First-principles data

As measured, VLuO4 (I41/amd) at ambient pressure has a band gap of 3.87 eV (luminescence excitation spectra). At the HSE06 level, zircon VLuO4 (under an applied pressure of 6 GPa) shows a calculated bandgap energy of 4.53 eV.
According to PBEsol, AgSrSi3 (space group I4mm) has a volume per atom of 19.2 A^3/atom.
In experiments on ZnTe (P63mc), the volume is 27.59 Å³/atom (diffraction). At the PBEsol level, wurtzite ZnTe (space group P6_3mc) shows a volume per atom of 27.9 A^3/atom.
At the mTASK level, Cu2ZrCl6 (space group R3) (remark: doubtful) shows an electron effective mass of 3.06 m₀.
According to DSH, Ga2CuLiSe4 (space group I-42m) (+1% [100] uniaxial strain, lateral dimensions fixed) has a calculated lowest direct band-gap energy E_dir of 2.092 eV.
According to r2SCAN, Ag4HF3 (space group Pm-3m) has a calculated bandgap energy of 1.13 eV.
According to HISS, Ta2Nb2Pt (space group Cm) (+3.6% uniaxial strain along [010], other dimensions held) has a calculated bandgap energy of 0.00 eV.
At the PBEsol+D3(BJ) level, Au2BeBr4 (space group I-42m) shows a direction-averaged hole mass m_h (harmonic mean) of 0.668 m₀.
At the DD-r²SCANH level, ZnBaTe2O7 (space group Ama2) (-1% (001) biaxial strain) shows a calculated bandgap energy of 4.79 eV.
At the r²SCAN+rVV10 level, K2HgSnSe4 (space group I-42m) (+3% biaxial strain in the (001) plane) shows a calculated lowest direct band-gap energy E_dir of 2.022 eV.
According to r2SCAN, BeMgAsH (space group P3m1) (in the unit cell of MgBePH) has an average nearest-neighbour interatomic distance of 1.789 Å and an average of the 3 shortest interatomic distances from the As site of 2.168 Å.
According to r²SCAN+SOC, AlAg2YGd2 (space group I4mm) has a DOS near E_F (about ±0.4 eV) of 0.663 states/eV per atom, a largest local spin magnetic moment μ_spin of 6.926 μ_B and a maximum absolute local orbital moment of 0.013 μ_B.